Computed values

Task: estimate the r2SCAN meta-GGA result for Au_{Cu} in Cu4RbSe3 (space group #123) (1 in every 16 substituted).
Answer: substitution energy 0.6 eV

Task: estimate the DFT-LDA result for a free-standing 2D crystal of Cl2HfS2 (space group #12) (2 ML).
Answer: conduction band minimum below the vacuum level 4.6 eV

Q: What does HSE06 hybrid DFT give for a NO2Zr8(10-10) slab (space group #164) (5.8 Å thick layer)?
A: The calculated band-gap energy is 0.0 eV.

Task: estimate the HSE06 hybrid DFT result for Li substituting for Al in chalcopyrite AgAlS2 (space group I-42d) (1 in 10) (remark: doubtful: a missing or small moment may come from starting with too little spin, or none).
Answer: calculated largest eigenvalue gap in the neighborhood of the Fermi level 2.931 eV and calculated HOMO-LUMO energy gap ΔE_HL 0.000 eV
When undoped AgAlS2 (I-42d) is measured, the band gap is 3.13 eV (single crystal, room-temperature gap).

Task: estimate the DFT (PBEsol) result for Co_{Al} (site 3 of 3) in aluminum tetraoxycarbide (space group #36) (1 in every 16 substituted).
Answer: net magnetic moment of the simulation cell (spin only) 4 μ_B and maximum atom-resolved spin moment 2.583 μ_B

Q: What does MACE-MPA-0 (machine-learned potential) give for S4SeSr6Te (space group #12)?
A: The compression modulus is 42 GPa.

Q: What does optB88-vdW give for the (010) surface of LaFe2C2 (space group Fddd) (6.4 Å film)?
A: The mean density of states in a window of roughly ±0.2 eV centred on E_F is 0.697 states/eV per atom.

Task: estimate the r2SCAN meta-GGA result for a free-standing 2D crystal of BiGaSnTe (space group #160) (2 ML) (remark: doubtful).
Answer: conduction band minimum below the vacuum level 3.9 eV